crystal & symmetry & case & method & result & expt. \\
\hline
KCdSb & #129 & +1.5% uniaxial strain along [110] & r2SCAN meta-GGA & unit-cell parameter a 4.854 Å; unit-cell edge length c 8.246 Å; crystal density 4.672 g/cm³; mean NN distance 3.176 Å; minimum distance from Sb to its nearest neighbors 2.980 Å; longest Sb bond length in the first coordination shell 2.980 Å & unstrained KCdSb (tetragonal, P4/nmm): a = 4.778, c = 8.277 Å (powder XRD) \\
CFTS & #42 & - & DFT (PBEsol) & unit-cell parameter a 7.603 Å; lattice constant b 7.613 Å; unit-cell edge length c 10.52 Å; crystal density 4.692 g/cm³; mean NN distance 2.279 Å; minimum distance from Fe to its nearest neighbors 2.242 Å & Cu2FeSnS4 (stannite, I-42m): density 4.4 g/cm³ (average for mineral) \\